DFT results

r2SCAN gives hafnium oxide (Pa3̄, no. 205) (on the lattice of PtO2) a mean distance to the nearest neighbour of 2.014 Å and a mean distance from the Hf site to its 6 nearest neighbours of 2.014 Å.

r2SCAN predicts that Ni2AgAl3 (P3m1) has a formation energy of -0.17 eV per atom.

PBEsol gives Pd2Au2In3Sn (Pmm2) (on the lattice of Ni2Au2In3Sn) a mean distance to the nearest neighbour of 2.697 Å and a mean distance from the Pd site to its 9 nearest neighbours of 2.753 Å.

HSE06 predicts that CaIn₂Bi₂ (P6₃/mmc, no. 194) has a bulk modulus of 36 GPa.

SevenNet-l3i5 (machine-learned potential) predicts that Ba4SiGe3 (Cm) has a volume of 33.9 Å³ per atom.

r2SCAN gives Fe₆Al₂SnPb₃ (Imm2, no. 44) (at 9 GPa) a density of states within about 0.4 eV of the Fermi level of 0.423 states/eV per atom, a spin polarisation near the Fermi level of -21.45 % and a largest spin moment on one atom of 2.392 μB.

PET-OMat-S (machine-learned potential) gives Si₇Ge₂Sn₅ (R3m, no. 160) (-0.8% biaxial strain in the (10-10) plane) an energy relative to the unstrained cell of 1.360 meV/atom and a mean in-plane stress, positive in tension of -1.026 GPa.

rMS-RPBEl predicts that Y2NBi (P4/nmm) (remark: doubtful: it includes the strain energy of another functional's geometry) has a formation energy of -1.28 eV per atom.

MACE-MPA-0 (machine-learned potential) gives Ga₃Al₃N₄P₂ (P3m1, no. 156) a volume of 13.6 Å³ per atom.

PBEsol gives Nb₂Co₈NiTa (P3m1, no. 156) a magnetic moment of 0.14 μB per atom.

vdW-DF-cx gives Rb4F3Br (Pmmm) a volume of 27.8 Å³ per atom.

PET-OMat-S+D3(BJ) (machine-learned potential) predicts that NaAcPb₂S₄ (Cmme, no. 67) has a bulk modulus of 53 GPa.

LAK gives LaAg2Ga2 (I4/mmm) (on the lattice of LaAg2Si2) a density of states within about 0.2 eV of the Fermi level of 0.534 states/eV per atom.

PBEsol gives barium hexafluorozirconate (Fm3̄m, no. 225) an onset of strong absorption (10 per μm) of 7.440 eV, a reflectance at 589 nm of 3.199 %, a refractive index at 589 nm of 1.436, an extinction coefficient at 589 nm of 0.000, a refractive index at 193 nm of 1.664 and an extinction coefficient at 193 nm of 0.000.

In the lab, CdVO3 (Pnma) shows a net moment of 0.2 μB/atom (roughly, at 2 K, by SQUID magnetometry, on a polycrystal). r2SCAN predicts that CdVO3 (I4/mcm) has a magnetic moment of 0.20 μB per atom.

PBEsol predicts that Ni₃AuCu₂Sn₂ (Amm2, no. 38) has a density of states within about 0.2 eV of the Fermi level of 0.554 states/eV per atom.

r2SCAN gives ordered Si₀.₂₅Ge₀.₇₅ (I4̄2d, no. 122) a formation energy of 0.01 eV per atom.

HSE06 predicts that Mg₂ZrTiO₆ (R3, no. 146) (+1% biaxial strain in the (11-20) plane) has an onset of strong absorption (10 per μm) of 5.428 eV, a reflectance at 589 nm of 11.70 %, a refractive index at 589 nm of 2.039, an extinction coefficient at 589 nm of 0.000, a refractive index at 193 nm of 2.192 and an extinction coefficient at 193 nm of 0.888.

PET-OMat-S (machine-learned potential) gives MnNi7 (Im-3m) a lowest optical phonon at the zone centre (negative if imaginary) of -85.64 cm⁻¹.

HSE06 gives Cs₂TlCl₅ (I4mm, no. 107) a calculated band gap of 3.62 eV.

HSE06 predicts that TaIrSi (Pnma, no. 62) has a bulk modulus of 286 GPa.

r2SCAN gives ReCo₂Si (Fm3̄m, no. 225) (remark: doubtful) a bulk modulus of 248 GPa.

PBEsol gives CsNaZn₂P₂ (P4mm, no. 99) an elastic constant C13 of 11.89 GPa, an elastic constant C33 of 29.61 GPa, an elastic constant C44 of 4.61 GPa and a Poisson's ratio (Hill average) of 0.296.

rVV10+SOC predicts that CeHI₂ (R3m, no. 160) has a magnetic moment of 0.24 μB per atom.